Simulation summary

## zinc-doped GaSb with a dopant concentration of 10^20.53 cm⁻³, grown at 700 °C and anion share 0.8
HSE (33% exact exchange) defect energies in mass action results
log10 of the holes per cm³: 20.50

## YNbSi [P4/nmm], compare: mixture
LDA results
volume in LDA: 19.70 Å³ per atom
formation energy in LDA: -0.678 eV per atom
largest moment on an atom in LDA: 0.00 μB

## 0.6-µm-thick Al$_{3}$InAs$_{4}$ layer doped at 2 × 10¹⁵ cm⁻³
VASP (mBJ) results
breakdown voltage: 32.7 V
electrons' drift velocity at breakdown: 0.510 10⁷ cm/s

## Tl$_{2}$TiTeO$_{6}$ [R3]
r²SCAN+rVV10 results
energy of formation: -1.78 eV/atom

## MgPtBi [F-43m]
r²SCAN results
energy above competing phases: 7 meV/atom

## Sr2IrTaO6 [C2/m]
r²SCAN results
energy of formation: -2.68 eV/atom

## rhodium(III) oxide [R$\bar{3}$c]
r²SCAN results
computed least direct gap: 1.20 eV
observed: Rh2O3 (III, Pbca): band gap 1.2 eV

## TiP$_{2}$S$_{6}$ (110) [Fdd2]
band alignment in G0W0 (on r²SCAN's bands) results
ionisation energy by G0W0 at the most stable face: 6.96 eV
electron affinity by G0W0: 4.49 eV

## NdNi₂As₂ [Pnma]
GGA-PBEsol results
volume: 16.8 Å³/atom
observed: NdNi2As2 (P4/nmm): volume 16.15 Å³/atom (diffraction)

## LaPt$_{4}$In (110) [F$\bar{4}$3m]
GGA-PBE results
work function: 3.98 eV

## dysprosium [Im$\bar{3}$m], spin-unpolarized
r²SCAN results
volume: 31.9 Å³/atom
observed: Dy (P63/mmc): volume 31.53 Å³/atom (49 K, diffraction)

## InP: InP with 1 P, 1 Si, 1 Zn and 1 H added, and 2 In removed, structure b69a34
Our DFT code (PBEsol) results
energy from the start: -0.24 eV

## B19 MoIr [Pmma]
r²SCAN results
density: 16.24 g/cm³
cohesive energy: 6.72 eV/atom
states at Fermi level: 0.65 per eV per atom

## Pd3Tl [Pm-3m]
r²SCAN+rVV10 results
density: 13.34 g/cm³
cohesive energy: 4.15 eV/atom
states at Fermi level: 0.85 per eV per atom

## potassium iodate [P1]
r²SCAN results
energy of formation: -1.03 eV/atom
observed: formation enthalpy -508 kJ/mol (298 K)

## LaLuAl$_{2}$O$_{6}$ [Pmn2$_{1}$]
r²SCAN+rVV10 results
net moment: 0.00 μB/atom

## KLiNb2O6 [P4mm]
HSE06+D3 results
computed band gap: 2.21 eV

## Cu: the Cu(111) surface with 3 O added, structure 5217e0
Our DFT code (PBEsol) results
energy from the start: -2.06 eV

## beryllium oxide [P4$_{2}$/mnm]
r²SCAN+rVV10 results
net moment: 0.00 μB/atom

## BaCa2Au3 [Cmcm]
GGA-PBE results
net moment: 0.00 μB/atom

## Ni$_{2}$Ga$_{3}$ [P$\bar{3}$m1]
r²SCAN results
density: 7.98 g/cm³
energy above competing phases: -42 meV/atom
cohesive energy: 3.99 eV/atom
states at Fermi level: 0.26 per eV per atom

## CsLiIr4Ge4 [P4/mmm], (001) surface
GGA-PBE results
surface energy: 0.25 J/m2

## Sc3AgN [Pm-3m], (100) surface
r²SCAN results
surface energy: 1.31 J/m2

## PdS$_{6}$Cl$_{2}$ [Cmce]
HSE results
computed least direct gap: 1.81 eV

## ordered Ga$_{0.25}$Al$_{0.75}$As [P3m1]
HSE06+D3 results
net moment: 0.00 μB/atom

## La2Ir2Al [C2/c]
r²SCAN results
volume: 22.4 Å³/atom

## phosphorus-doped ZnTe with a dopant concentration of 10^17.9 cm⁻³, grown at 700 °C and anion share 0.3
HSE (33% exact exchange) defect and phase energies in mass action results
supersaturation: -0.380 eV

## Ni$_{3}$Ge alloyed with 3% V occupying Ge sites
VASP (PBEsol), unrelaxed results
antiphase boundary energy on the glide plane: 715 mJ/m²
antiphase boundary energy on the cross-slip plane: 521 mJ/m²
change of the lattice constant by the solute: -0.114 %

## Y$_{2}$Ru$_{2}$Al [Immm]
r²SCAN results
energy above competing phases: -9 meV/atom
states at Fermi level: 0.71 per eV per atom

## three-coordinate F adjacent to Y in the HfO$_{2}$ layer of a HfO$_{2}$ (2 nm)/SiO$_{2}$ (1.4 nm) gate stack with an interface dipole of +0.2 V
GGA-PBEsol results
equivalent oxide thickness: 1.85 nm

## Sr$_{2}$YPaO$_{6}$ [P2$_{1}$/c]
r²SCAN results
volume: 15.6 Å³/atom

## CaNi$_{2}$Ga [Fm$\bar{3}$m]
r²SCAN results
density: 6.27 g/cm³
energy above competing phases: 299 meV/atom
cohesive energy: 3.64 eV/atom
states at Fermi level: 0.71 per eV per atom